Q: What does DFT (PBEsol) give for Fe3Ti2P2 [No. 160] (remark: without LO-TO splitting)?
A: The maximum zone-center phonon frequency (no LO-TO splitting) is 373 cm-1.

Task: estimate the DFT (r2SCAN) result for ordered Cs1.5K0.5S [No. 115].
Answer: calculated band gap 2.22 eV

Q: What does DFT (PBEsol) give for Sr2LiNa3O4 [No. 8] (-1% isotropic strain within the (100) plane)?
A: The static εr is 12.0.

Task: estimate the r2SCAN-L result for Sc2RhNi [P4/mmm].
Answer: DOS near EF (about ±0.2 eV) 0.520 states/eV per atom and average vF 4.837 10⁵ m/s

Q: What does DD-r2SCANH give for InAl3Sb4 [I-42m]?
A: The calculated minimum direct band gap is 1.846 eV.

Task: estimate the SevenNet-0 (machine-learned potential) result for In3AuSb2Te2 [No. 115].
Answer: lowest Γ-point phonon frequency excluding acoustic modes (imaginary reported as negative) 22.14 cm-1

Task: estimate the DFT (PBEsol) result for Ga2Ir4ZrHf [No. 65].
Answer: bulk modulus B0 235 GPa

Q: What does DFT (r2SCAN) give for 2H-CuScO2 [No. 194]?
A: The volume per atom is 12.7 Å^3/atom.
Experimentally, it has a volume of 12.79 Å³/atom (250 K, diffraction).

Task: estimate the DFT (PBEsol) result for LaCu2Sn3 [P6/mmm] (on the lattice of LaCu2Ga3).
Answer: mean NN distance 2.647 angstrom and average of the 8 shortest interatomic distances from the Sn site 2.619 angstrom

Q: What does r2SCAN+SOC give for ZnAl [No. 8]?
A: The volume per atom is 15.3 Å^3/atom.

Q: What does DFT (PBEsol) give for YZrAl [P4/nmm]?
A: The bulk resistivity at room temperature is 84.0 μΩ·cm.

Task: estimate the DFT (LDA) result for MgRuAs [P4/nmm].
Answer: volume per atom 16.5 Å^3/atom